DFT results

compound  symmetry  system  method  remark  result  measured
Nb4C3N  Pm-3m  fixed Zr4C3N cell  DFT-PBEsol  -  theoretical E_gap 0.00 eV  -
Hf4S5TeSe2  Cm  -  SCAN  doubtful: the gap is so narrow that the bands may be inverted  m_e* 0.27 m_0  -
rock-salt AgCl  Fm-3m  +1.5% uniaxial strain along [110], other dimensions held  rSCAN  -  theoretical E_gap 1.36 eV  unstrained AgCl (Fm-3m): band gap = 3.2 eV (298 K)
AlN  P63/mmc  uniaxial strain ∥ [11-20]: +1.5%  PBEsol+D3  -  harmonic average of the effective mass of holes over crystal directions 0.675 m_0; strain-induced change in total energy 3.305 meV atom⁻¹; uniaxial stress (+ tensile, − compressive) 8.108 GPa  -
SnGe2O6  C2  +1% biaxial strain in the (010) plane  DFT-PBEsol  -  volume per atom 14.9 A^3/atom  -
AlB3As4  P-43m  -3% biaxial strain in the (001) plane  DFT-PBEsol  -  theoretical E_gap 0.42 eV  -
MgZnO2  R-3m  -  PBE0@PBE  -  theoretical direct gap E_g,dir 5.568 eV  MgZnO2 (alloy, P63mc): band gap = 4.5 eV (film)
HfWZr2Si4  Pm  -  DFT (LDA)  -  volume per atom 15.9 A^3/atom  -
CuO  P42/mmc  -1.5% biaxial strain in the (001) plane  DFT-PBE  -  unit-cell parameter a 2.900 Å; unit cell dimension c 5.221 Å; density 6.017 g/cc; mean nearest-neighbour distance 1.951 Å; shortest O–neighbor distance in the first coordination shell 1.951 Å; first-shell O bond distance (max.) 1.951 Å  unstrained CuO (tenorite, C2/c): density = 6.5 g/cm³
NiAs-type BiNi  P63/mmc  uniaxial strain ∥ [0001]: -1%  DFT-r2SCAN  -  average transverse strain 0.375 %  -
Li4Br3Cl  Pm-3m  -  DFT-PBE  doubtful  minimum optical phonon frequency ω_min at the Γ point (imaginary modes negative) -93.23 cm-1  -
Sn2AgAsBr2  P-6m2  -  DFT-PBEsol  doubtful: the cell is unstable against strain in DFT  C11 54.13 GPa; C12 30.27 GPa; C13 35.02 GPa; C33 94.93 GPa; C44 -21.08 GPa  -
PbHgSe2  P4mm  pressurized to 2 GPa  DFT-PBE  doubtful  D(E) averaged from about 0.2 eV below to about 0.2 eV above E_F 0.319 states/eV per atom; average electron speed at the Fermi level 6.590 10⁵ m/s  -
GaCuBr4  P2/m  -  MACE-MPA-0+D3(BJ) (machine-learned potential)  -  formation enthalpy -0.81 eV/atom  -
ZnHgMg2S4  Cm  -  PET-OMat-S (machine-learned potential)  -  formation enthalpy -0.93 eV/atom  -
MnPt5Ni6  P4/mmm  +2% biaxial strain in the (001) plane, other dimensions held  PET-OMat-S (machine-learned potential)  -  strain-induced change in total energy 14.09 meV atom⁻¹; half-trace of the in-plane stress tensor (compression negative) 8.171 GPa  -